When SnTiO3 in P21/m (-1.2% biaxial strain in the (010) plane) is calculated with optB88-vdW, the calculated VBM–CBM gap is 1.97 eV. As measured, unstrained SnTiO3 (R-3) has a band gap of 1.82 eV (powder, diffuse reflectance).

We ran HSE06+D3 on BiMgCaBr in R$\bar{3}$m (constrained to the CaMgBiI lattice) and found that its calculated VBM–CBM gap is 1.98 eV.

When CaZrNb2B8 in Immm is calculated with HSE06, the calculated VBM–CBM gap is 0.00 eV.

We ran HSE06 on SnPb$_{2}$SSe$_{2}$ in I4mm and found that its calculated VBM–CBM gap is 0.49 eV.

We ran SCAN on Zn2LaInSi in I4mm and found that its calculated VBM–CBM gap is 0.00 eV.

We ran r2SCAN on CuCo$_{2}$Ni$_{3}$ in P$\bar{3}$m1 (constrained to the Ti$_{3}$Co$_{2}$Cu lattice) and found that its calculated VBM–CBM gap is 0.00 eV.

When Hg$_{2}$GeTe$_{4}$ in I$\bar{4}$2m is calculated with HLE17, the calculated VBM–CBM gap is 0.85 eV. Measurements on Hg2GeTe4 (I-4) find a band gap of 0.4 eV (polycrystal, Goldsmid-Sharp estimate from the measured Seebeck maximum).

We ran N12-SX on NaAgSe in P63/mmc and found that its calculated VBM–CBM gap is 0.58 eV.